{"formula": "Fe2AsCl", "sg": "P4mm", "case": "isolated sheet, 2 layers", "xc": "PBE+D3(BJ)", "remark": "doubtful", "work function [eV]": 5.18}
{"formula": "W2MoS6", "case": "neutral S vacancy (next to 2 Mo and 1 W) in a sheet, 27-atom cell", "xc": "DFT-r2SCAN", "ionization potential [eV]": 5.79}
{"formula": "Ag2CuIn (100) surface", "sg": "I-4m2", "case": "6.1 Å film", "xc": "PBE+D3(BJ)", "work function [eV]": 4.15}
{"formula": "CrSiTe3", "sg": "R-3", "xc": "DFT-r2SCAN", "hole mass (harmonic mean over directions) [m_e]": 0.782, "largest spin moment on one atom [μB]": 3.303, "experiment": "ordered moment = 2.86 μB (layered rhombohedral, single crystal, for Cr, 2 K, dc magnetization)"}